Calculations on CdMg4S3Te2 (space group Imm2) with PBEsol yield a lattice constant a of 4.276 Å, a lattice constant b of 4.282 Å, a lattice constant c of 29.17 Å, a density of 3.489 g/cm³ and a mean distance to the nearest neighbour of 2.539 Å.
With r2SCAN, we obtain for B5AlP5As (space group P3m1) (-3% uniaxial strain along [11-20]) a lattice constant a of 3.297 Å, a lattice constant c of 16.84 Å, a density of 3.315 g/cm³, a mean distance to the nearest neighbour of 1.999 Å, a shortest distance from Al to its first shell of neighbours of 2.205 Å and a longest distance from Al to its first shell of neighbours of 2.371 Å.
Calculations on monoclinic FeNbO4 (space group P2/c) (+1% biaxial strain in the (001) plane) with r2SCAN yield a lattice constant a of 4.706 Å, a lattice constant b of 5.686 Å, a lattice constant c of 4.937 Å, a density of 5.348 g/cm³, a mean distance to the nearest neighbour of 1.923 Å and a shortest distance from Nb to its first shell of neighbours of 1.886 Å. When FeNbO4 (monoclinic, ordered wolframite type, P2/c) is measured, a = 4.65, b = 5.616, c = 4.996 Å (powder, 300 K, XRD Rietveld refinement, on the paper's own axes).
With HSE06, we obtain for Ag2SnS2Te (space group Cmc21) a lattice constant a of 12.51 Å, a lattice constant b of 7.428 Å, a lattice constant c of 7.110 Å, a density of 5.290 g/cm³, a mean distance to the nearest neighbour of 2.507 Å and a shortest distance from S to its first shell of neighbours of 2.378 Å.
With HSE06+D3, we obtain for C5BCl2MnO5 (space group Fdd2) (at 1 GPa) a lattice constant a of 6.573 Å, a lattice constant b of 23.26 Å, a lattice constant c of 11.79 Å, a density of 2.039 g/cm³, a mean distance to the nearest neighbour of 1.323 Å and a shortest distance from O to its first shell of neighbours of 1.140 Å. Experimentally, C5BCl2MnO5 (Fdd2) has a = 6.776, b = 23.778, c = 12.024 Å (173 K, diffraction, on the paper's own axes).
Calculations on Pt7In3 (space group C2/m) (at 2.5 GPa) with r2SCAN yield a lattice constant a of 14.52 Å, a lattice constant b of 4.065 Å, a lattice constant c of 5.699 Å, a density of 17.36 g/cm³, a mean distance to the nearest neighbour of 2.787 Å and a shortest distance from Pt to its first shell of neighbours of 2.752 Å.
With r2SCAN, we obtain for Rh8CuNi (space group P4/mmm) (at 4 GPa) a lattice constant a of 2.676 Å, a lattice constant c of 18.27 Å, a density of 12.00 g/cm³, a mean distance to the nearest neighbour of 2.610 Å, a shortest distance from Rh to its first shell of neighbours of 2.543 Å and a longest distance from Rh to its first shell of neighbours of 2.681 Å.
Calculations on TiNBr (space group R-3m) (-0.75% biaxial strain in the (0001) plane) with r²SCAN+D3(BJ) yield a lattice constant a of 3.406 Å, a lattice constant c of 28.49 Å, a density of 4.937 g/cm³, a mean distance to the nearest neighbour of 2.250 Å, a shortest distance from Br to its first shell of neighbours of 2.742 Å and a longest distance from Br to its first shell of neighbours of 3.024 Å.
Calculations on CsPtF6 (space group R-3m) (-3% uniaxial strain along [1-100]) with r2SCAN yield a lattice constant a of 7.820 Å, a lattice constant c of 7.929 Å, a density of 5.171 g/cm³, a mean distance to the nearest neighbour of 2.041 Å and a mean transverse strain of 0.708 %.
With r2SCAN, we obtain for Ni5LiP (space group P4/mmm) a lattice constant a of 3.535 Å, a lattice constant c of 6.195 Å, a density of 7.106 g/cm³, a mean distance to the nearest neighbour of 2.290 Å, a shortest distance from Ni to its first shell of neighbours of 2.206 Å and a longest distance from Ni to its first shell of neighbours of 2.507 Å.
With r2SCAN, we obtain for La4PSe3 (space group I4/mmm) a lattice constant a of 6.093 Å, a lattice constant c of 12.20 Å, a density of 6.040 g/cm³, a mean distance to the nearest neighbour of 3.005 Å, a shortest distance from Se to its first shell of neighbours of 3.046 Å and a longest distance from Se to its first shell of neighbours of 3.163 Å.
With r2SCAN, we obtain for RuRh8 (space group I4/mmm) (+1% biaxial strain in the (001) plane) a lattice constant a of 8.150 Å, a lattice constant c of 3.767 Å, a density of 12.27 g/cm³, a mean distance to the nearest neighbour of 2.673 Å, a shortest distance from Rh to its first shell of neighbours of 2.665 Å and a longest distance from Rh to its first shell of neighbours of 2.748 Å.
With r²SCAN+D3(BJ), we obtain for C9H5N (space group P-1) (at 2 GPa) a lattice constant a of 3.548 Å, a lattice constant b of 8.412 Å, a lattice constant c of 10.02 Å, a density of 1.482 g/cm³, a mean distance to the nearest neighbour of 1.146 Å and a shortest distance from H to its first shell of neighbours of 1.079 Å.
With r2SCAN, we obtain for GaB4AsSb4 (space group Cm) a lattice constant a of 12.47 Å, a lattice constant b of 3.758 Å, a lattice constant c of 9.290 Å, a density of 5.897 g/cm³, a mean distance to the nearest neighbour of 2.247 Å and a β of the conventional cell of 119.2 °.
With PBEsol, we obtain for LaSmRh4Si4 (space group Cmmm) (+1% biaxial strain in the (010) plane) a lattice constant a of 5.816 Å, a lattice constant b of 10.07 Å, a lattice constant c of 5.816 Å, a density of 7.926 g/cm³, a mean distance to the nearest neighbour of 2.555 Å and a shortest distance from Rh to its first shell of neighbours of 2.399 Å.
Calculations on V2MoSe6 (space group P-6m2) (+2% uniaxial strain along [11-20]) with r²SCAN+rVV10 yield a lattice constant a of 3.328 Å, a lattice constant c of 19.93 Å, a density of 5.763 g/cm³, a mean distance to the nearest neighbour of 2.499 Å, a shortest distance from Se to its first shell of neighbours of 2.485 Å and a longest distance from Se to its first shell of neighbours of 2.546 Å.